Calculated properties

| compound | space group | system | experimental value | theory | remark | ω_max(Γ) [cm-1] |
|---|---|---|---|---|---|---|
| zincblende HgSe | F4̄3m | +1% biaxial strain in the (110) plane | unstrained HgSe (F-43m): highest zone-centre phonon 133 cm⁻¹ (90 K, Raman scattering) | PBEsol | without LO-TO splitting | 123 |